DFT results

compound	symmetry	case	theory	remark	highest zone-center phonon [cm⁻¹]	measured
Ca2CdZn3Se6	P3m1	-	DFT-r2SCAN	without LO-TO splitting	285	-
Ga3AlAsSb3	Cm	on the lattice of Ga3AlPSb3	DFT-r2SCAN	without LO-TO splitting	344	-
Sr2Bi2O7	Imma	-2.4% uniaxial strain along [001], other dimensions held	CHGNet 0.3.0 (machine-learned potential)	without LO-TO splitting	602	-
tetragonal Pt₈Mn	I4/mmm	strained +4.5% in shear between [100] and [001]	DFT-PBEsol	without LO-TO splitting	222	-
rhombohedral Sr₂AsPS₆	R3	-	HSE06+D3(BJ)	without LO-TO splitting	610	-
orthorhombic tin(IV) sulfide (SnS₂)	Pnnm	constrained to the PbS₂ lattice	DFT-r2SCAN	without LO-TO splitting	463	unstrained SnS2 (P-3m1): highest zone-centre phonon 339 cm⁻¹ (single crystal, room-temperature far-infrared reflectivity)
rhombohedral B₂PSb	R3m	under uniaxial strain of +1% in the [112̄0] direction	SevenNet-l3i5+D3(BJ) (machine-learned potential)	without LO-TO splitting	724	-
rhombohedral YAg₂KCl₆	R3̄	constrained to the KAg₂BiCl₆ lattice	DFT-r2SCAN	without LO-TO splitting	250	-
cubic NiAu	Pm3̄m	-	DFT-PBEsol	without LO-TO splitting	210	-
MgBiSbF12	P1	-	PET-OMat-S+D3(BJ) (machine-learned potential)	without LO-TO splitting	672	-
orthorhombic CdSiPBi	I2₁2₁2₁	under uniaxial strain of +1.2% in the [010] direction	PET-OMat-S (machine-learned potential)	without LO-TO splitting	393	-
YTeBr	Pmmn	+1% biaxial strain in the (001) plane	r2SCAN+D3(BJ)	without LO-TO splitting	196	-
cubic ordered LiCl₀.₇₅Br₀.₂₅	Pm3̄m	biaxial ε∥ = +2.4%, (001) plane	PET-OMat-S (machine-learned potential)	without LO-TO splitting	316	-
monoclinic Al₅N₂AsSb₂	Cm	-	DFT-r2SCAN	without LO-TO splitting	668	-
orthorhombic MoTi₃C₂N₂	Cmmm	-	MACE-MPA-0 (machine-learned potential)	without LO-TO splitting	697	-
rhombohedral InAl₃AsBi₃	R3m	-	DFT-PBEsol	without LO-TO splitting	336	-
Rb2SnCl4Br2	I4/mmm	-	DFT-PBEsol	without LO-TO splitting	292	-
CrB4	Immm	+1.6% biaxial strain in the (001) plane	DFT-PBEsol	without LO-TO splitting	950	-
triclinic Al₂Au₂S₂TeSe	P1	-	DFT-r2SCAN	without LO-TO splitting	428	-
BaCaS2	R-3m	-	DFT-PBEsol	without LO-TO splitting	245	-
cubic GaAuPdHf	F4̄3m	-	vdW-DF2	without LO-TO splitting	105	-
tetragonal Zn₂CdSeTe₂	I4̄m2	-	DFT-PBEsol	without LO-TO splitting	195	-
rhombohedral HfScN₂	R3̄m	-	DFT-PBEsol	without LO-TO splitting	593	-
tetragonal Lu₂SiSe	P4/mmm	-	DFT-PBEsol	without LO-TO splitting	297	-